Computed values

formula; space group; system; method; remark; average volume per atom [Å3/atom]; measured
Al₃P₂As; P3m1; -; PBE; -; 21.7; -
Ti₇NbN₈; C2/m; -; rSCAN; -; 9.6; -
TiSi₅N₈; I4̄; -; GFN1-xTB (tight binding); -; 10.4; -
CuCr2O4; Fd-3m; -; PET-OMat-S (machine-learned potential); -; 10.8; CuCr2O4 (I41/amd): volume = 10.10 Å³/atom (293 K, diffraction)
Mg₄SnSiO₈; C2/m; -; PBE; -; 10.9; -
MgZn₃O₄; P3m1; (0001)-plane biaxial strain: +1%; PET-OMAD-S (machine-learned potential); -; 11.9; -
YHf₂Ta; Pmm2; (001)-plane biaxial strain: -1.6%; PBE; -; 22.7; -
FeSi2; P4/mmm; -; PBE; -; 12.5; volume = 12.47 Å³/atom (diffraction)
Zr₂AlN; P6₃/mmc; -; PBEsol; -; 16.1; -
BaCaSb₄O₁₂; P3̄1m; -; MACE-MPA-0+D3(BJ) (machine-learned potential); -; 14.7; -
Hf₃Zr₃C₂N₂; Pm; -; LDA; -; 14.1; -
CuMnSb; I4̄m2; +3% axial strain in the [110] direction; PBEsol; -; 17.9; -
Ge₉SnSi₂; Cm; +4.5% axial strain in the [010] direction; r2SCAN; -; 23.9; -
In₂AlGaSSe₃; P3m1; -0.8% axial strain in the [11̄00] direction; PET-MAD-S 1.6+D3(BJ) (machine-learned potential); -; 26.0; -
bcc iron; Im3̄m; (111)-plane biaxial strain: +3%; LDA; -; 11.0; unstrained Fe (Im-3m): volume = 11.78 Å³/atom (diffraction)
BeCd2HgTe4; Pmm2; -; MACE-MPA-0+D3(BJ) (machine-learned potential); -; 31.5; -
SiC2; P-3m1; -; PBEsol; -; 9.1; -
InAl₅N₆; P3m1; -; CHGNet 0.3.0+D3(BJ) (machine-learned potential); -; 11.2; -
Mg₃VO₄; Pm3̄m; -; vdW-DF-C09; -; 9.6; -
Pr₂Ni₁₇Si₉; Fmmm; -; PBE; -; 12.6; -
InGaP₂; P3m1; (0001)-plane biaxial strain: -1.2%; PBEsol; -; 22.3; -
Ti₄ZnPbC₂; P6̄m2; -; PET-OMat-S (machine-learned potential); -; 14.9; -
NbW3Te8; P-6m2; -; rev-vdW-DF2; -; 26.0; -
MnBi₂Se₄; C2/m; (001)-plane biaxial strain: -1.5%; PBEsol; -; 25.1; -
MgHgSeTe; Pmm2; -; r2SCAN+D3(BJ); -; 30.6; -
CdHgS₂; R3m; +1% axial strain in the [112̄0] direction; Stillinger-Weber (force field); -; 25.1; -
SbGaSe₂Te; R3m; -; r2SCAN+D3(BJ); -; 26.4; -
MgCd; Pm-3m; -; MACE-MPA-0 (machine-learned potential); -; 21.4; MgCd (Pmma): volume = 21.31 Å³/atom (diffraction)
La₂FeScO₆; R3̄; -; CHGNet 0.3.0 (machine-learned potential); not the ground state; 13.0; -
Bi₃AsO₇; P1̄; (001)-plane biaxial strain: -0.5%; PBE; -; 14.7; -
KLaHf₂O₆; Amm2; -; PBEsol; -; 13.8; -
LiPbSn; P6₃/mmc; -; AM05; -; 25.7; -